Cr2Mn3V4 (space group P-3m1, no. 164) by r²SCAN => largest spin magnetic moment in an atom-centered sphere 2.75 Bohr magnetons
CoO6Pb2Te (space group P-1, no. 2) by r2SCAN+U => largest spin magnetic moment in an atom-centered sphere 2.62 Bohr magnetons; vs experiment: CoO6Pb2Te (monoclinic ordered double perovskite, P21/c): ordered moment 2.43 μB (for Co, 5 K, neutron powder diffraction)
cesium tetrachloroferrate(III) (space group Pnma, no. 62) by r2SCAN+U+rVV10 => largest spin magnetic moment in an atom-centered sphere 3.90 Bohr magnetons, energy of the most stable non-altermagnetic spin configuration with respect to the most stable altermagnetic one -0.7 meV per magnetic atom
HfFe4B4 (space group P42/nmc) by r²SCAN => largest spin magnetic moment in an atom-centered sphere 0.83 Bohr magnetons, average spin splitting within 1 eV below the valence band maximum 0.034 eV, average spin splitting within 1 eV above the conduction band minimum 0.061 eV, highest degree of spin polarisation of an electric current 14 %, energy of the most stable non-altermagnetic spin configuration with respect to the most stable altermagnetic one 0.0 meV per magnetic atom
CuMg6O8Zn (space group P4/mmm, no. 123) by r2SCAN+U => largest spin magnetic moment in an atom-centered sphere 0.63 Bohr magnetons
Mn2O8V3 (space group C2/m, no. 12) by r2SCAN+U => largest spin magnetic moment in an atom-centered sphere 4.15 Bohr magnetons
Ni4Si4U3 (space group Immm, no. 71) by r²SCAN => largest spin magnetic moment in an atom-centered sphere 2.12 Bohr magnetons
Cu2O6Pu (space group P-1, no. 2) by r2SCAN+U+rVV10 => largest spin magnetic moment in an atom-centered sphere 1.01 Bohr magnetons
henmilite (B2Ca2CuH12O12) by r2SCAN+U => largest spin magnetic moment in an atom-centered sphere 0.69 Bohr magnetons
Mg6O8Ru (space group Fm-3m, no. 225) by r²SCAN => largest spin magnetic moment in an atom-centered sphere 1.15 Bohr magnetons
GaMn8Nb3 (space group P3m1, no. 156) by r²SCAN => largest spin magnetic moment in an atom-centered sphere 2.91 Bohr magnetons
Mn5O8Sn (space group C2, no. 5) by r2SCAN+U => largest spin magnetic moment in an atom-centered sphere 4.13 Bohr magnetons
AsFe2NSr (space group Cmcm, no. 63) by r²SCAN => largest spin magnetic moment in an atom-centered sphere 2.61 Bohr magnetons, energy of the most stable non-altermagnetic spin configuration with respect to the most stable altermagnetic one -182 meV per magnetic atom
BaClCuO4P (space group P212121, no. 19) by r2SCAN+U => largest spin magnetic moment in an atom-centered sphere 0.72 Bohr magnetons, average spin splitting within 1 eV below the valence band maximum 0.008 eV, average spin splitting within 1 eV above the conduction band minimum 0.003 eV, energy of the most stable non-altermagnetic spin configuration with respect to the most stable altermagnetic one 0.4 meV per magnetic atom
NbCoRhZn (space group F-43m) by r²SCAN => largest spin magnetic moment in an atom-centered sphere 1.54 Bohr magnetons
Hf4FeCo (space group I422) by r²SCAN => largest spin magnetic moment in an atom-centered sphere 1.07 Bohr magnetons
Fe2Se (space group Cmcm) by r2SCAN+rVV10 => largest spin magnetic moment in an atom-centered sphere 3.16 Bohr magnetons
VPt6Au (space group P4/mmm) by r²SCAN => largest spin magnetic moment in an atom-centered sphere 1.17 Bohr magnetons
Br5MnRb3 (space group I4/mcm, no. 140) by r2SCAN+U+rVV10 => largest spin magnetic moment in an atom-centered sphere 4.39 Bohr magnetons
Ce2Li3S6Zr (space group C2/m, no. 12) by r²SCAN => largest spin magnetic moment in an atom-centered sphere 0.99 Bohr magnetons
FeIrNbRu (space group Pmmm, no. 47) by r²SCAN => largest spin magnetic moment in an atom-centered sphere 2.92 Bohr magnetons
MoNi14V (space group P4/mmm, no. 123) by r²SCAN => largest spin magnetic moment in an atom-centered sphere 0.79 Bohr magnetons
KCeAgTe4 (space group Pmmn) by r2SCAN+rVV10 => largest spin magnetic moment in an atom-centered sphere 0.98 Bohr magnetons
magnesium ferrite (space group C2/m, no. 12) by r2SCAN+U => largest spin magnetic moment in an atom-centered sphere 3.87 Bohr magnetons; vs experiment: MgFe2O4 (spinel, Fd-3m): ordered moment 3.89 μB (for Fe, Fe3+ on tetrahedral A site, 14 mol% Mg on A sites, neutron diffraction)